Calculated properties

1. Ru6In5Sn (Cmmm, orthorhombic), +2% biaxial strain parallel to (001): r2SCAN atomic volume 16.8 Å^3/atom
2. TaNb2MoS8 (P-6m2, hexagonal), [1-100] axis strained uniaxially by +1.5%: rev-vdW-DF2 atomic volume 19.2 Å^3/atom
3. Pb2Cd3SnTe6 (P3m1, trigonal): PBEsol atomic volume 29.7 Å^3/atom
4. C16H24B2P2 (P-1, triclinic), under 2 GPa: r2SCAN+D3(BJ) atomic volume 8.3 Å^3/atom; vs measured: C16H24B2P2 (P-1) at ambient pressure: volume = 9.55 Å³/atom (99 K, diffraction)
5. CdPb4S3Se2 (I4/mmm, tetragonal): PET-OMat-S (machine-learned potential) atomic volume 27.4 Å^3/atom
6. CaSF (C2/m, monoclinic): r2SCAN atomic volume 18.7 Å^3/atom
7. SrLu2HfO6 (R-3): r2SCAN atomic volume 14.9 Å^3/atom
8. InGa4Al2P7 (R3m): GFN1-xTB (tight binding) atomic volume 22.5 Å^3/atom
9. HfTi7O16 (P1, triclinic), [001] axis strained uniaxially by +2%: GFN1-xTB (tight binding) atomic volume 9.9 Å^3/atom
10. Hf2V3Rh (R-3m), -0.5% biaxial strain in the (0001) plane: HSE06 atomic volume 15.9 Å^3/atom
11. LaYO3 (P-6m2, hexagonal): LDA atomic volume 19.8 Å^3/atom
12. scheelite-type NaO4I (I41/a), +0.5% biaxial strain in the (001) plane: PBEsol atomic volume 14.0 Å^3/atom; vs measured: unstrained NaO4I (I41/a): volume = 14.18 Å³/atom (diffraction)
13. Sr2FeCuO4 (C2/m, monoclinic), under 4.5 GPa: PBEsol atomic volume 13.8 Å^3/atom
14. Fe7Ni (Pmmm, orthorhombic): PBEsol atomic volume 11.0 Å^3/atom
15. Ga3NSb2 (P3m1, trigonal): PBEsol atomic volume 22.6 Å^3/atom
16. Cs2RbTl3I6 (C2/m, monoclinic), -2.4% biaxial strain parallel to (001): HSE06 atomic volume 49.7 Å^3/atom
17. MnIrNiAl (Pmmm, orthorhombic): LDA atomic volume 12.4 Å^3/atom
18. cadmoindite (In2CdS4): r2SCAN atomic volume 23.3 Å^3/atom; vs measured: volume = 22.48 Å³/atom (diffraction)
19. rock-salt HgO, under 12 GPa: MACE-MPA-0 (machine-learned potential) atomic volume 13.9 Å^3/atom; vs measured: HgO (Imm2) at ambient pressure: volume = 16.13 Å³/atom (diffraction)
20. Mg2Hg2SSe3 (P3m1, trigonal): LDA atomic volume 25.8 Å^3/atom
21. CeCo2Ga2 (I4/mmm, tetragonal): r2SCAN (remark: doubtful) atomic volume 16.4 Å^3/atom
22. TaMo2Se6 (Cm), -1.6% biaxial strain in the (001) plane: rev-vdW-DF2 atomic volume 20.3 Å^3/atom
23. Sc3Sb2Te (C2/m, monoclinic), ordered C2/m structure: PBEsol (remark: doubtful: it relaxed to a cell whose proportions differ from the given one's by over 8%) atomic volume 24.5 Å^3/atom
24. TaNbS4 (P1, triclinic): r2SCAN+D3(BJ) atomic volume 19.4 Å^3/atom